Simulation summary

WBaON₂ (Amm2) / HSE06 hybrid DFT / calculated band gap 2.2 eV
Ag₃Rb₃Sb₂ (R-3m) / HSE06 hybrid DFT / calculated band gap 1.8 eV
KF (Fm-3m), start: r²SCAN / GW (G0W0@r2SCAN) / calculated band gap 10.8 eV [lab value: band gap = 10.8 eV]
PuCm₂O₅ (R-3m) / r2SCAN meta-GGA / calculated band gap 1.3 eV
beta-Cu₂BaS₂ / HSE06 hybrid DFT / calculated band gap 1.4 eV [lab value: Cu2BaS2 (phase not stated): band gap = 2.3 eV]
SnMoTi (P6₃/mmc) / r2SCAN meta-GGA / calculated band gap 0.0 eV
RbLa2CuS6 (C2/c) / HSE06 hybrid DFT / calculated band gap 2.4 eV
K₂HgN₄O₁₂ (P-42₁c), spin-paired calculation / r2SCANh / calculated band gap 4.7 eV
RhAuRb₂Cl₆ (Fm-3m) / HSEsol / calculated band gap 1.1 eV
Bi₂SrLi₄ (R-3m) / HSE06 hybrid DFT / calculated band gap 1.0 eV
Lu₄O₅I₂ (P-4m2) / HSE06 hybrid DFT / calculated band gap 2.5 eV
AcPTe (P21/m) / HSE06 hybrid DFT / calculated band gap 1.1 eV